DFT results

compound  symmetry  case  functional  remark  result  experimental value
trigonal MgZn2Te3  P3m1, #156  -  MACE-MPA-0 (machine-learned potential)  -  E_f -0.62 eV atom⁻¹  -
W2S3Te  Imm2  +2.4% biaxial strain in the (010) plane, other dimensions held  PBE+D3(BJ)  -  harmonic average of the effective mass of holes over crystal directions 0.778 m_e; E_strain 16.77 meV/atom; ⟨σ∥⟩ (tension positive) 5.600 GPa  -
monoclinic HfTaNb2N4  P2/m, #10  pressure: 10 GPa  r2SCAN  -  DOS near EF (about ±0.2 eV) 0.368 states/eV per atom  -
BiTe  P-3m1  -2% biaxial strain in the (0001) plane  PBE+D3(BJ)  -  cell parameter a 4.330 angstrom; cell length c 24.31 angstrom; density 8.496 g/cm^3; average nearest-neighbor distance 3.081 angstrom; shortest Te nearest-neighbour distance 3.054 angstrom; distance from Te to its farthest first-shell neighbor 3.488 angstrom  unstrained BiTe (P-3m1): a = 6.47 Å (298 K); unstrained BiTe (tsumoite, P-3m1): density = 8.23 g/cm³ (calculated from X-ray cell)
tetragonal BaO2  I4/mmm, #139  +2% [100] uniaxial strain, lateral dimensions fixed  GLLB-SC  doubtful  harmonic average of the effective mass of holes over crystal directions 3.081 m_e  -
hexagonal Na3Sb  P63/mmc, #194  -  MACE-MPA-0+D3(BJ) (machine-learned potential)  -  cell volume per atom 27.5 A^3/atom  volume = 29.48 Å³/atom (diffraction)
Nb2CAs MAX phase  P63/mmc, #194  -2.4% biaxial strain parallel to (0001)  r2SCAN+rVV10  -  DOS near EF (about ±0.2 eV) 0.367 states/eV per atom  -
NbMoCSi  P3m1  P3m1 order with 14% unlike pairs  LDA  -  DOS near EF (about ±0.4 eV) 0.616 states/eV per atom  -
hexagonal AgCu2Co  P-6m2, #187  -  PET-OMat-S (machine-learned potential)  -  E_f 0.21 eV atom⁻¹  -
2H-WSSe  -  -  LDA+SOC  -  cell volume per atom 18.2 A^3/atom  -
AlSe  -  atomically thin sheet  LDA  -  electron effective mass 0.35 m_e  -
tetragonal LiCoPO4  I-4, #82  -  revPBE  -  total magnetic moment per atom 0.43 Bohr magnetons per atom  LiCoPO4 (olivine, orthorhombic, Pnma): saturation moment per atom = 0.5143 μB (along b, pulsed-field magnetization)
rhombohedral Nb2CGe  R-3m, #166  -  SevenNet-0 (machine-learned potential)  -  single-crystal elastic constant C44 62.69 GPa; isotropic Poisson ratio (VRH) 0.368; polycrystalline longitudinal sound velocity 5.800 km/s; transverse acoustic velocity vT in polycrystalline form 2.648 km/s; ΘD (elastic) 362.9 K  -
trigonal Si8C7Ge  P3m1, #156  -  LDA (VWN)  -  DOS near EF (about ±0.4 eV) 0.110 states/eV per atom  -
GeSb2Te4  -  sheet, +0.75% biaxial strain in its plane  MS2  doubtful  electron affinity (EA) 4.82 eV  -
Ga4Te2SeS  P3m1  -  LDA  -  softest optical mode frequency at q = 0 (negative if unstable) 11.80 cm-1  -